Computed values

* orthorhombic Ga2Al2PN3 (Fmm2): PET-OMat-S (machine-learned potential) average volume per atom 13.2 Å³ per atom
* tetragonal Ga2AlPAs2 (I-4m2): PET-OMAD-S (machine-learned potential) average volume per atom 21.9 Å³ per atom
* La2Ti2O7 pyrochlore: PBEsol average volume per atom 12.7 Å³ per atom [measured: La2Ti2O7 (P21): volume = 12.65 Å³/atom (diffraction)]
* monoclinic MnFeCl4 (C2/m): rVV10 average volume per atom 22.1 Å³ per atom
* orthorhombic RbO (Immm): r2SCAN average volume per atom 22.1 Å³ per atom
* monoclinic BiSbSTe2 (Cm): r2SCAN average volume per atom 33.0 Å³ per atom
* monoclinic GaAlO3 (C2/m): PET-OMat-S+D3(BJ) (machine-learned potential) average volume per atom 10.2 Å³ per atom
* Sn (P6/mmm): SevenNet-l3i5 (machine-learned potential) average volume per atom 28.7 Å³ per atom [measured: Sn (I41/amd): volume = 27.05 Å³/atom (diffraction)]
* monoclinic AlGa3O6 (Cm): SevenNet-0 (machine-learned potential) average volume per atom 10.6 Å³ per atom
* cubic Ta3SiGe4 (P-43m): r2SCAN average volume per atom 24.1 Å³ per atom
* Sc3InN4 (P2/c): PBEsol average volume per atom 11.5 Å³ per atom
* CSi11 (Pmm2): PET-MAD-S 1.6 (machine-learned potential) average volume per atom 18.2 Å³ per atom
* orthorhombic FeW3Co2Ni2 (Cmm2): PBEsol average volume per atom 12.3 Å³ per atom
* orthorhombic RhCoAs (Pnma): PBE average volume per atom 13.2 Å³ per atom [measured: volume = 12.99 Å³/atom (diffraction)]
* cubic TaWMo2 (Fm-3m): PBEsol average volume per atom 15.9 Å³ per atom
* trigonal Ga2Al2Sb3P (P3m1): PBEsol average volume per atom 26.6 Å³ per atom
* cubic MnFe (Pm-3m): PBEsol average volume per atom 10.7 Å³ per atom
* orthorhombic In2GaAs3 (Imm2): PBEsol average volume per atom 26.3 Å³ per atom
* trigonal Sc5AlN6 (P31m): PBE average volume per atom 13.0 Å³ per atom
* cubic SnPb3Se4 (Pm-3m): PBEsol average volume per atom 27.9 Å³ per atom
* rhombohedral InGaAsSb (R3m): CHGNet 0.3.0 (machine-learned potential) (remark: doubtful: it relaxed to a cell whose proportions differ from the given one's by over 8%) average volume per atom 29.3 Å³ per atom
* tetragonal KFe2As2 (I4/mmm): PET-OMat-S (machine-learned potential) average volume per atom 20.0 Å³ per atom
* orthorhombic Zn3SSe2 (Cmc2_1): PBEsol average volume per atom 21.3 Å³ per atom
* cubic Te (Pm-3m): optB88-vdW average volume per atom 33.6 Å³ per atom [measured: Te (P3121): volume = 33.94 Å³/atom (diffraction)]
* Ga3AlSb2As2 (Pm): optB88-vdW average volume per atom 26.9 Å³ per atom
* rhombohedral perovskite LaAlO3: MACE-MPA-0 (machine-learned potential) average volume per atom 11.2 Å³ per atom [measured: volume = 11.05 Å³/atom (diffraction)]
* L10 AgPd (P4/mmm): LDA average volume per atom 15.0 Å³ per atom
* cubic Na3TlTe3 (Pm-3m): r2SCAN average volume per atom 35.1 Å³ per atom
* rhombohedral Mg2AsCl (R3m): PBEsol average volume per atom 25.9 Å³ per atom
* tetragonal Cu2As (P4/nmm): MACE-MPA-0 (machine-learned potential) average volume per atom 14.5 Å³ per atom [measured: volume = 14.21 Å³/atom (diffraction)]
* cubic SrCaTi2O6 (Fm-3m): PBE average volume per atom 12.0 Å³ per atom
* trigonal HfZr2CN2 (P-3m1): PET-OMat-S (machine-learned potential) average volume per atom 12.3 Å³ per atom